At the PBEsol level, Nb3Ge2Sn (P3m1) shows a cell volume per atom of 21.1 A^3/atom.
At the r²SCAN level, MgAg2Al2 (C2/m) (at a pressure of 4.5 GPa) shows a cell volume per atom of 16.6 A^3/atom.
According to r²SCAN, HfNbCN (P-6m2) has a cell volume per atom of 11.5 A^3/atom.
At the r²SCAN+rVV10 level, Tl2PbCl6 (P-3m1) (remark: doubtful: it relaxed to a cell whose proportions differ from the given one's by over 8%) shows a cell volume per atom of 27.4 A^3/atom.
At the r²SCAN+rVV10 level, BaCrF6 (R-3m) shows a cell volume per atom of 13.6 A^3/atom. When it is measured, the volume is 13.83 Å³/atom (diffraction).
At the r²SCAN level, TaCuSi2 (P4/nmm) shows a cell volume per atom of 13.9 A^3/atom.
At the MACE-MPA-0 (machine-learned potential) level, Ir8PdPt (P4/m) shows a cell volume per atom of 14.5 A^3/atom.
At the MS0 level, InAl2GaAs2Sb2 (Pm) shows a cell volume per atom of 27.4 A^3/atom.
According to rigid-ion Morse (force field), ordered Mg0.5Zn0.5O (R3m) (biaxially strained by +2.4% in the (10-10) plane) has a cell volume per atom of 12.1 A^3/atom.
At the r²SCAN level, Be2Zn3Se4Te (R3m) (biaxially strained by -3% in the (11-20) plane) shows a cell volume per atom of 20.8 A^3/atom.
According to r²SCAN+D3(BJ), AgAuBr2Cl2 (P-1) (biaxially strained by -1.5% in the (001) plane) has a cell volume per atom of 25.7 A^3/atom.
At the LDA level, ordered SiSe1.5S0.5 (P21) shows a cell volume per atom of 24.1 A^3/atom.
At the PET-OMat-S+D3(BJ) (machine-learned potential) level, Be2SnGeP4 (I-4) (biaxially strained by -1% in the (001) plane) shows a cell volume per atom of 18.0 A^3/atom.
According to vdW-DF3-opt1, silicon ditelluride (Ibam) (biaxially strained by +0.75% in the (001) plane) has a cell volume per atom of 33.3 A^3/atom.
At the r²SCAN level, Sr4PbS5 (I4/m) shows a cell volume per atom of 27.4 A^3/atom.
At the PET-OMat-S (machine-learned potential) level, Ti3Cu (Immm) shows a cell volume per atom of 15.8 A^3/atom. When Ti3Cu (P4/mmm) is measured, the volume is 15.53 Å³/atom (diffraction).